Simulation summary

* C1 O8 Si3 in C2, No. 5: GW (G0W0 from PBE) theoretical smallest direct gap 8.926 eV
* La2 O3 in P6/mmm, No. 191, under biaxial strain of -1% in the (0001) plane: HSE06@PBE theoretical smallest direct gap 3.439 eV; vs measured: La2 O3 (C-form, Ia-3): optical gap = 5.6 eV (film, onset of strong absorption, UV absorption edge)
* F2 H1 P1 in P2₁2₁2₁, No. 19, under biaxial strain of -1.5% in the (001) plane: rev-vdW-DF2 theoretical smallest direct gap 3.293 eV
* Hf1 O8 Sn3 in Pmmm, No. 47: HSEsol theoretical smallest direct gap 2.927 eV
* Al2 As2 In1 P1 in I4̄m2, No. 119, at 2 GPa: DFT-PBEsol theoretical smallest direct gap 1.263 eV
* K1 La1 O6 Zr2 in Amm2, No. 38, at 4 GPa: PBE0 theoretical smallest direct gap 5.853 eV
* Cs2Au2Br5Cl in Fmm2, +3% biaxial strain in the (001) plane: HSE06@PBE theoretical smallest direct gap 1.552 eV
* Ge3 Si2 Sn1 in C222, No. 21: HSE06@PBE theoretical smallest direct gap 0.879 eV
* Ge2Sc2S5, sheet: DFT-HSE06 theoretical smallest direct gap 1.446 eV
* Zn4Se3O in P-43m: HSE06@PBE theoretical smallest direct gap 1.194 eV
* rhombohedral AlF₃, ε_biax = +3% in the (0001) plane, all other strains zero: DFT-PBEsol theoretical smallest direct gap 7.393 eV; vs measured: unstrained AlF3 (R-3c): band gap = 11.0 eV (approximate value)
* O8 Si1 Sn3 in Cmmm, No. 65: DFT-r2SCAN theoretical smallest direct gap 1.994 eV
* In2 La1 O6 Sb1 in P3̄m1, No. 164, at 3 GPa: HSE06@PBE theoretical smallest direct gap 3.424 eV
* Mg2PCl in P-6m2: DFT (LDA) theoretical smallest direct gap 1.071 eV
* C1 Zr1 in P6₃mc, No. 186, initially P63mc, polymorph 2: PBE0@PBE theoretical smallest direct gap 1.966 eV
* WMoO6, sheet: DFT-HSE06 theoretical smallest direct gap 3.488 eV
* Hf1 O3 Pb1 in P4mm, No. 99: DFT-HSE06 theoretical smallest direct gap 3.713 eV; vs measured: Hf1 O3 Pb1 (perovskite, Pbam): band gap = 3.4 eV (optical measurement)
* Ba2TiSnO6 in Fm-3m: LDA (VWN) theoretical smallest direct gap 3.002 eV
* Ba3 Hf1 O9 Ti2 in Cm, No. 8, ε_biax = -2.25% in the (001) plane, all other strains zero: DFT-PBEsol theoretical smallest direct gap 2.243 eV
* C5 Ge1 Si4 in R3m, No. 160: DFT-HSE06 theoretical smallest direct gap 4.263 eV
* cubic perovskite RbMgF₃: DFT-HSE06 theoretical smallest direct gap 9.657 eV
* Hf2 S7 Se1 Ti2 in Cm, No. 8: PBE0 theoretical smallest direct gap 1.452 eV
* SbAsF6 in Pm, +5.4% shear strain between [100] and [010]: HSE06+D3(BJ) theoretical smallest direct gap 6.347 eV
* ReO3-type WO₃, uniaxially strained by -3% along [110], zero transverse strain: B3LYP theoretical smallest direct gap 3.095 eV; vs measured: unstrained WO3 (P21/c): smallest direct gap = 3.5 eV (direct optical gap, photoelectrochemical)